{"formula": "InAlO3", "sg": "C2/m", "xc": "HSE06@PBE", "calculated band gap [eV]": 3.8}
{"formula": "GeN₈Sn₅", "sg": "F4̄3m", "case": "+1.5% [001] uniaxial strain", "xc": "SCAN", "calculated band gap [eV]": 0.6}
{"formula": "AlFeLu₂O₆", "sg": "I4/m", "xc": "GGA-PBE", "remark": "not the ground state; doubtful: so small a gap may close between the k-points", "calculated band gap [eV]": 0.1}
{"formula": "Al₂AsBi₂In", "sg": "Cm", "xc": "HSE", "calculated band gap [eV]": 0.0}
{"formula": "SSeTeZn₃", "sg": "P3m1", "case": "(0001) in-plane biaxial strain of -1.5%", "xc": "HSE06@PBE", "calculated band gap [eV]": 1.1}
{"formula": "AsIn₅P₂Sb₂", "sg": "Cm", "xc": "r²SCAN", "remark": "doubtful: the gap is so narrow that the bands may be crossed or inverted", "calculated band gap [eV]": 0.1}
{"formula": "L10 FeNi", "case": "-3% [110] uniaxial strain", "xc": "LDA", "calculated band gap [eV]": 0.0}
{"formula": "As₃Ga₇P₄", "sg": "R3", "case": "(0001) in-plane biaxial strain of +1%", "xc": "GGA-PBEsol", "calculated band gap [eV]": 1.0}
{"formula": "IPPt₈", "sg": "P4̄", "xc": "optB86b-vdW", "calculated band gap [eV]": 0.0}
{"formula": "rock-salt ClCs", "xc": "HSE06@PBE", "calculated band gap [eV]": 6.3, "measured": "ClCs (Pm-3m): band gap 8.1 eV"}
{"formula": "MgZn2Te3", "sg": "P3m1", "xc": "HSE06@PBE", "calculated band gap [eV]": 2.2}
{"formula": "Bi₂GeSb₂Te₇", "sg": "P3̄m1", "case": "+1.5% [112̄0] uniaxial strain", "xc": "rev-vdW-DF2", "calculated band gap [eV]": 0.2}
{"formula": "TiAg", "sg": "P4/nmm", "case": "on the lattice of TiCu", "xc": "GGA-PBE", "calculated band gap [eV]": 0.0}
{"formula": "As₂CuMn₃", "sg": "P4mm", "case": "+1.2% [110] uniaxial strain", "xc": "GGA-PBEsol", "calculated band gap [eV]": 0.0}
{"formula": "SnSi3", "sg": "P3m1", "xc": "HSEsol", "calculated band gap [eV]": 0.4}
{"formula": "Al₂GaN₄Sc", "sg": "P4̄2m", "case": "+1.5% [001]/[100] shear strain", "xc": "GLLB-SC", "calculated band gap [eV]": 4.9}
{"formula": "hexagonal K₃Sb", "case": "(0001) in-plane biaxial strain of -1%", "xc": "HSE06@PBE", "calculated band gap [eV]": 1.0, "measured": "K3Sb (hexagonal, Na3As type, P63/mmc): band gap 1.1 eV (n-type)"}
{"formula": "AlGa₃O₆", "sg": "Cm", "case": "(010) in-plane biaxial strain of -1.5%", "xc": "GLLB-SC", "calculated band gap [eV]": 5.4, "measured": "Al0.5Ga1.5O3 (alloy, monoclinic beta, C2/m): band gap 5.15 eV (film, XPS energy loss onset)"}
{"formula": "MgS", "sg": "Fm-3m", "case": "on the lattice of MgSe", "xc": "HSE06@PBE", "calculated band gap [eV]": 3.4}
{"formula": "HfSi2O6", "sg": "C2", "case": "on the lattice of GeSi2O6", "xc": "HSE", "calculated band gap [eV]": 7.0}
{"formula": "AlSb", "sg": "F-43m", "case": "on the lattice of GaSb", "xc": "r²SCAN+D4", "calculated band gap [eV]": 1.4, "measured": "unstrained AlSb (F-43m): band gap 1.6 eV (300 K)"}
{"formula": "Sn3N4", "sg": "P31c", "xc": "GGA-PBEsol", "calculated band gap [eV]": 0.3, "measured": "Sn3N4 (γ, spinel, Fd-3m): band gap 1.6 eV (direct, approximate)"}
{"formula": "wurtzite GaSb", "sg": "P6₃mc", "case": "under an applied pressure of 0.5 GPa", "xc": "PBE0", "calculated band gap [eV]": 1.1, "measured": "GaSb (P63mc): band gap 0.84 eV (nanostructure, monochromated valence EELS onset)"}
{"formula": "InN₄Sc₃", "sg": "Pmmm", "xc": "GGA-PBE", "calculated band gap [eV]": 0.7}
{"formula": "delta-NW", "sg": "P6̄m2", "case": "(112̄0) in-plane biaxial strain of -1.5%", "xc": "GGA-PBEsol", "calculated band gap [eV]": 0.0}
{"formula": "MoSTe", "sg": "Cm", "case": "+3% uniaxial strain along [001]", "xc": "GW (G0W0@PBEsol)", "calculated band gap [eV]": 0.8}
{"formula": "violarite (FeNi₂S₄)", "sg": "Fd3̄m", "case": "(110) in-plane biaxial strain of -1%", "xc": "GGA-PBE", "calculated band gap [eV]": 0.0}
{"formula": "Bi₂FeO₆Ru", "sg": "R3", "xc": "HSEsol", "remark": "doubtful", "calculated band gap [eV]": 0.0}
{"formula": "S₂Si", "sg": "I4̄2d", "case": "in the GeS₂ lattice", "xc": "GW (G0W0@PBE)", "calculated band gap [eV]": 4.8}
{"formula": "Zn2GaAl3O8", "sg": "R-3m", "xc": "GGA-PBEsol", "calculated band gap [eV]": 3.6}
{"formula": "MgCdHF3", "sg": "Cmcm", "case": "at 12 GPa", "xc": "GW (G0W0@PBE)", "calculated band gap [eV]": 7.8}
{"formula": "Li₃NbO₁₂Te₄", "sg": "P1", "xc": "GGA-PBE", "calculated band gap [eV]": 3.0}